First-principles data

| formula | symmetry | system | lab value | functional | remark | mean atomic volume [Å³/atom] |
|---|---|---|---|---|---|---|
| PbSiN2 | I-42d | - | - | MACE-MPA-0 (machine-learned potential) | doubtful: it relaxed to a cell whose proportions differ from the given one's by over 8% | 13.7 |
| orthorhombic BaSrMg2In6 | No. 21 | -3% biaxial strain in the (001) plane | - | PBEsol | - | 26.8 |
| monoclinic Pt3Ag2Cu2 | No. 12 | - | - | HSE12s | - | 15.0 |
| orthorhombic Ti2NbSb | No. 40 | -0.75% biaxial strain in the (001) plane | - | r2SCAN | - | 17.8 |
| cubic perovskite SrNbO3 | - | at 5 GPa | SrNbO3 (Pnma) at ambient pressure: volume = 13.07 Å³/atom (diffraction) | optB86b-vdW | - | 13.1 |
| orthorhombic Hf5ZrSn2Ge | No. 38 | -2.4% uniaxial strain along [010] | - | PBEsol | - | 20.6 |
| YbFe2O4 | R-3m | - | volume = 12.33 Å³/atom (diffraction) | CHGNet 0.3.0 (machine-learned potential) | - | 12.8 |
| cubic Ti6IrBi | No. 200 | at 1.5 GPa | - | HISS | - | 16.5 |
| rhombohedral BaLa2Ir | No. 166 | +0.5% biaxial strain in the (0001) plane | - | r2SCAN | - | 41.7 |
| orthorhombic La2Ni2Ag | No. 65 | - | - | MACE-MPA-0 (machine-learned potential) | - | 22.4 |
| orthorhombic Ru3Pt2PdNi6 | No. 25 | - | - | SevenNet-l3i5 (machine-learned potential) | - | 12.9 |
| ZnTe | P63/mmc | started as Cmcm | ZnTe (F-43m): volume = 28.08 Å³/atom (diffraction) | PBEsol | - | 27.9 |
| tetragonal Sc4ZrTaCo6 | No. 139 | - | - | HSE06 | - | 16.2 |
| WPd6Ga | P4/mmm | -2% biaxial strain in the (100) plane | - | PBEsol | - | 14.2 |
| monoclinic FeBi2F8 | No. 12 | - | - | r2SCAN | - | 14.5 |
| rhombohedral HgZnSTe | No. 160 | - | - | HSE06 | - | 27.3 |